First-principles data

Within GW (G₀W₀@PBEsol), Mg3ZnS4 (Cmmm) is found to have a calculated band gap of 2.44 eV. Within DFT (r2SCAN), CuAl2-type AgIn₂ (-1% isotropic strain within the (001) plane) is found to have a V/N of 22.2 A^3/atom. As measured, unstrained AgIn2 (I4/mcm) has a volume of 22.17 Å³/atom (diffraction).